First-principles data

## tetragonal NaSr2Co8Al6Si2 in P4/mmm
r²SCAN results
formation energy: -0.45 eV per atom

## trigonal Tl2Ca4Te5 in P-3m1
r²SCAN results
density: 5.32 g cm⁻³
cohesive energy (E_coh): 3.65 eV per atom

## wurtz-stannite Li2CdGeS4
HSE06+D3 results
calculated smallest valence-to-conduction band separation at the same k-point: 3.63 eV
density: 3.36 g cm⁻³
measured: band gap 3.1 eV

## orthorhombic WMoP2N2 in Pmc21
HSE06 results
volume: 12.1 Å³ per atom

## Li12BiNb3O16 in R3m, (11-20) surface
r²SCAN results
surface energy γ: 0.92 J/m2

## orthorhombic Ca4Ga6O12(O2) in Fmm2, (111) facet
r²SCAN results
remark: may be polar
surface energy γ: 1.24 J/m2

## hexagonal Re3Co in P63/mmc
r²SCAN results
shear modulus G: 180 GPa
E: 461 GPa

## half-Heusler HfPdSn in F-43m
r²SCAN results
volume: 21.1 Å³ per atom
measured: volume 20.83 Å³/atom (diffraction)

## inverse spinel MgIn2O4 in P4122, compare: mixture
PBEsol against the same mixture relaxed again results
formation energy with respect to competing phases (PBEsol): 26 meV per atom

## Ba2Sr2Ni8V7MoO32 in P1
r2SCAN+U results
formation energy: -2.20 eV per atom

## MgGaP12ON21 in P21/m
DD-r2SCANH with spin-orbit coupling results
calculated E_gap: 4.14 eV

## ZnO
HSE06 results
calculated smallest valence-to-conduction band separation at the same k-point: 2.53 eV
measured: band gap 3.4 eV (298 K)